Computed values

r2SCAN meta-GGA run on orthorhombic Ga5ZnNb2 in Cmmm finished: formation energy = -0.3 eV/atom
DFT (PBEsol) run on tetragonal PbMgCs2Te4 in I-42m finished: lowest optical phonon at the zone centre (negative if imaginary) = 33.38 cm⁻¹
HSE06 hybrid DFT run on orthorhombic Ca3GeO in Imma finished: volume = 21 Å³/atom; vs experimental value: Ca3GeO (Pm-3m): volume = 21.14 Å³/atom (diffraction)
HSE06 hybrid DFT run on orthorhombic Ru2MgCa2 in Immm (remark: without LO-TO splitting) finished: highest zone-center phonon frequency = 322 cm-1
r2SCAN meta-GGA run on rhombohedral AlLuYLaO6 in R3 finished: formation energy = -3.6 eV/atom
DFT (PBEsol) run on Cs2K2Mg4SbAs3 in I4mm finished: lowest optical phonon at the zone centre (negative if imaginary) = 51.12 cm⁻¹
HSE06 hybrid DFT run on Sn4Ge3Pb3 in R3m finished: volume = 33 Å³/atom
MACE-MPA-0 (machine-learned potential) run on rhombohedral TaLaCa2O6 in R-3, +0.8% equibiaxial strain in (0001) finished: volume = 15 Å³/atom